BaGaBO4 (space group Pnma) | r2SCAN | conduction-band effective mass: 0.45 m₀
HfAgF6 (space group Fm-3m) | PBEsol | calculated band gap Eg: 0.00 eV
NiCO5 (space group P1, No. 1), ferromagnetic alignment | HSE06 | largest local spin magnetic moment μ_spin: 1.616 Bohr magnetons
cubic KTaO3, Pm-3m starting model | r2SCAN | ν (Hill average): 0.236 | isotropic aggregate VP: 7.480 km s⁻¹ | transverse sound velocity vt of the polycrystalline aggregate: 4.399 km s⁻¹ | Debye temperature from elastic constants: 621.2 K [experimental value: Poisson's ratio = 0.27, Debye temperature = 594 K (cubic perovskite, from elastic constants, low-temperature limit)]
RaSr2RhO5 (space group Immm), on the lattice of BaSr2RhO5 | HSE06 | calculated band gap Eg: 0.00 eV
intermetallic Mn2FeGa3 (space group P4/mmm, No. 123) | r2SCAN | unit-cell edge length a: 2.679 angstrom | c: 22.45 angstrom | calculated density: 7.725 g cm⁻³ | average nearest-neighbor distance: 2.657 angstrom
MgSi2O5 (space group Cmcm, No. 63) | HSE06+BSE | lowest direct exciton binding energy: 0.938 eV | first bright exciton energy EX: 5.959 eV | refractive index n at 589 nm with electron-hole interaction: 1.734
MgLaPt2Al2 (space group P-3m1) | PET-MAD-S 1.6 (machine-learned potential) (remark: without LO-TO splitting) | maximum zone-center phonon frequency (no LO-TO splitting): 328 cm⁻¹
Fe2AlB2 (iron aluminum boride) (space group Cmmm, No. 65), ε_biax = +2.4% in the (001) plane | PBEsol | unit-cell edge length a: 2.964 angstrom | b-axis lattice constant: 11.26 angstrom | c: 2.735 angstrom | calculated density: 5.831 g cm⁻³ | average nearest-neighbor distance: 2.026 angstrom | distance from aluminum to the closest atom in its first coordination shell: 2.328 angstrom [experimental value: Fe2AlB2 (Cmmm): a = 2.926, b = 11.032, c = 2.868 Å (powder XRD, on the paper's own axes)]
intermetallic Mn2CoPd3 (space group Cmmm, No. 65), constrained to the Mn2CoNi3 lattice | optB88-vdW | density of states within about 0.2 eV of the Fermi energy: 1.330 states/eV per atom | spin polarization near EF: 27.50 % | largest local spin magnetic moment μ_spin: 2.509 Bohr magnetons
PtAsS (space group P2_13, No. 198) | LAK | ΔEf: -0.46 eV/atom
InGaO3 (indium gallium oxide) (space group P6_1, No. 169), -3% strain along the [0001] axis, no transverse cell relaxation | GLLB-SC | calculated band gap Eg: 4.46 eV [experimental value: unstrained InGaO3 (β-Ga2O3 type, C2/m): band gap = 3.3 eV (approximate)]